Computed values

According to HSE, RbUF6 [R-3] has a Voigt–Reuss–Hill shear modulus of 5.65 GPa, a Young's modulus (Voigt–Reuss–Hill average) of 14.04 GPa, a stiffness matrix element C11 of 23.53 GPa, a stiffness matrix element C12 of 8.28 GPa, a stiffness matrix element C13 of 2.57 GPa and a stiffness matrix element C33 of 13.13 GPa.

According to DFT-LDA, Y2ScAlO6 [R-3] (-1.6% uniaxial strain along [0001]) has an energy relative to the unstrained structure of 2.275 meV per atom and a uniaxial stress (tension positive) of -4.251 GPa.

At the HSE level, Mo$_{5}$W$_{4}$Nb [P4/mmm, #123] (remark: doubtful: the k-mesh, or the interpolation on it, may be too coarse) shows a density of states within about 0.2 eV of the Fermi energy of 0.450 states/eV per atom.

At the HSE level, Sn$_{2}$Rh$_{3}$CoSc$_{2}$ [Fmmm, #69] (under uniaxial strain of +3% in the [100] direction, other dimensions fixed) shows a density of states within about 0.2 eV of the Fermi energy of 0.376 states/eV per atom.

According to r²SCAN, CoCuAs [P4/nmm] has an E$_{f}$ of -0.06 eV atom⁻¹.

At the MACE-MPA-0+D3(BJ) (machine-learned potential) level, Zn$_{4}$BeSe$_{4}$Te [R3m, #160] shows a softest optical mode frequency at q = 0 (negative if unstable) of 35.12 cm-1.

According to r²SCAN, Zn$_{2}$Be$_{2}$NaP$_{3}$ [R3m, #160] (R3m chemical order, 67% hetero-pairs) has an optical absorption threshold at 10 per micron of 2.295 eV, a spectral reflectance at 589 nm of 33.00 %, a RI at 589 nm of 3.688, an extinction coefficient κ (λ = 589 nm) of 0.200, a RI at 193 nm of 1.424 and an extinction coefficient κ (λ = 193 nm) of 2.744.

According to GGA-PBEsol, Mo$_{4}$Ta$_{2}$C$_{3}$ [C2/m, #12] (-2.4% biaxial strain parallel to (001), zero out-of-plane strain) has a density of states within about 0.2 eV of the Fermi energy of 0.404 states/eV per atom, an energy relative to the unstrained structure of 32.64 meV per atom and a mean in-plane stress σ$_{∥}$ (positive = tensile) of -17.54 GPa.

According to GGA-PBEsol, Fe$_{2}$MnNb$_{3}$ [P4/mmm, #123] (remark: doubtful) has a density of states within about 0.2 eV of the Fermi energy of 0.717 states/eV per atom and a largest single-site spin moment (m$_{max}$) of 1.134 μ_B.

According to SevenNet-0 (machine-learned potential), NiRu$_{2}$Ti [I$\bar{4}$m2, #119] has an E$_{f}$ of -0.31 eV atom⁻¹.

At the vdW-DF level, Au3NbSe3Te [R3m] shows a hole effective mass (harmonic mean over directions) of 0.630 m₀.

According to revM06, Mn$_{2}$GeBr$_{6}$ [P$\bar{3}$1m, #162] (P$\bar{3}$1m chemical order, 67% hetero-pairs) has a largest single-site spin moment (m$_{max}$) of 4.608 μ_B.

According to HSE, HfNbGaC [P-6m2] has an E$_{f}$ of -0.78 eV atom⁻¹.

According to OFR2, L10 CoPt [P4/mmm] (-0.75% biaxial strain in the (001) plane) (remark: doubtful) has an energy relative to the unstrained structure of 1.883 meV per atom.

Experiment gives C10H22 (P-1) a = 4.174, b = 4.724, c = 13.507 Å (150 K, on the paper's own axes). At the HSE06+D3 level, C10H22 [P-1] shows an a of 4.070 Å, a length of lattice vector b of 4.565 Å, a lattice constant c of 13.39 Å, a crystallographic density D$_{x}$ of 0.993 g cm⁻³, a mean distance to the closest neighbouring atom of 1.095 Å and a distance from hydrogen to the closest atom in its first coordination shell of 1.091 Å.

At the PET-OMat-S (machine-learned potential) level, V$_{2}$ZrC [Cmcm, #63] shows a softest optical mode frequency at q = 0 (negative if unstable) of 149.1 cm-1.